1. trigonal Si3C2Ge (P3m1): rev-vdW-DF2 lattice parameter a 3.033 Å, c-axis length 20.98 Å, crystallographic density D_x 3.595 g/cm3, average nearest-neighbour interatomic distance 1.982 Å
2. monoclinic GaAlN2 (Cm): PBEsol lattice parameter a 11.55 Å, cell parameter along the b axis 3.147 Å, c-axis length 7.457 Å, crystallographic density D_x 4.745 g/cm3, average nearest-neighbour interatomic distance 1.905 Å, cell angle beta (conventional cell) 105.0 degrees
3. AlB2-type niobium diboride, +0.5% uniaxial deformation along [1-100]: r2SCAN lattice parameter a 3.113 Å, c-axis length 3.316 Å, crystallographic density D_x 6.851 g/cm3, average nearest-neighbour interatomic distance 2.009 Å, shortest bond length from B to its first coordination sphere 1.792 Å, distance from B to its farthest first-shell neighbor 1.800 Å; vs experiment: unstrained NbB2 (hexagonal, P6/mmm): density = 6.97 g/cm³; unstrained NbB2 (ε, AlB2 type, P6/mmm): a = 3.089, c = 3.3 Å
4. antifluorite magnesium stannide, under 1 GPa: PBEsol lattice parameter a 6.693 Å, crystallographic density D_x 3.707 g/cm3, average nearest-neighbour interatomic distance 2.898 Å, shortest bond length from Sn to its first coordination sphere 2.898 Å, distance from Sn to its farthest first-shell neighbor 2.898 Å, volumetric strain -2.163 %; vs experiment: Mg2Sn (antifluorite, Fm-3m) at ambient pressure: density = 3.53 g/cm³; Mg2Sn (fluorite type, Fm-3m) at ambient pressure: a = 6.763 Å
5. orthorhombic WHfV2O8 (Cmmm), ferromagnetic: LDA lattice parameter a 6.530 Å, cell parameter along the b axis 6.581 Å, c-axis length 5.910 Å, crystallographic density D_x 7.743 g/cm3, average nearest-neighbour interatomic distance 1.946 Å
6. monoclinic HfZrSn2S8 (C2/m): r2SCAN lattice parameter a 12.80 Å, cell parameter along the b axis 7.344 Å, c-axis length 7.340 Å, crystallographic density D_x 4.461 g/cm3, average nearest-neighbour interatomic distance 2.552 Å, cell angle beta (conventional cell) 124.5 degrees
7. rhombohedral PbSi4CGe4 (R3m): rev-vdW-DF2 lattice parameter a 3.569 Å, c-axis length 56.89 Å, crystallographic density D_x 4.939 g/cm3, average nearest-neighbour interatomic distance 2.309 Å, shortest bond length from Pb to its first coordination sphere 2.479 Å, distance from Pb to its farthest first-shell neighbor 2.479 Å
8. orthorhombic bismuth selenobromide (BiSeBr) (Pnma), +1.6% uniaxial deformation along [100]: PBE+D3(BJ) lattice parameter a 8.351 Å, cell parameter along the b axis 4.109 Å, c-axis length 10.24 Å, crystallographic density D_x 6.956 g/cm3, average nearest-neighbour interatomic distance 2.858 Å, shortest bond length from Br to its first coordination sphere 3.064 Å; vs experiment: BiSeBr (Pnma): a = 8.214, b = 4.108, c = 10.477 Å (powder XRD, on the paper's own axes); unstrained BiSeBr (Pnma): density = 6.94 g/cm³ (298 K, X-ray)
9. monoclinic AlGaO3: PBEsol lattice parameter a 12.11 Å, cell parameter along the b axis 3.000 Å, c-axis length 5.718 Å, crystallographic density D_x 4.759 g/cm3, average nearest-neighbour interatomic distance 1.808 Å, cell angle beta (conventional cell) 103.5 degrees
10. rhombohedral SnSi4C5 (R3m), (11-20) biaxial strain, ε = +3.6%: PBEsol lattice parameter a 3.251 Å, c-axis length 40.62 Å, crystallographic density D_x 3.995 g/cm3, average nearest-neighbour interatomic distance 1.950 Å, shortest bond length from Si to its first coordination sphere 1.900 Å, distance from Si to its farthest first-shell neighbor 1.998 Å
11. tetragonal BaTiO3 (P4mm), at 4 GPa: PBEsol lattice parameter a 3.938 Å, c-axis length 3.970 Å, crystallographic density D_x 6.289 g/cm3, average nearest-neighbour interatomic distance 2.092 Å, shortest bond length from Ba to its first coordination sphere 2.763 Å, distance from Ba to its farthest first-shell neighbor 2.829 Å; vs experiment: BaTiO3 (P4mm) at ambient pressure: a = 3.996, c = 4.029 Å (powder XRD), density = 6.017 g/cm³
12. monoclinic HZO (HfZrO4) (Pc): PBEsol lattice parameter a 5.047 Å, cell parameter along the b axis 5.027 Å, c-axis length 5.231 Å, crystallographic density D_x 8.352 g/cm3, average nearest-neighbour interatomic distance 2.060 Å, cell angle beta (conventional cell) 90.19 degrees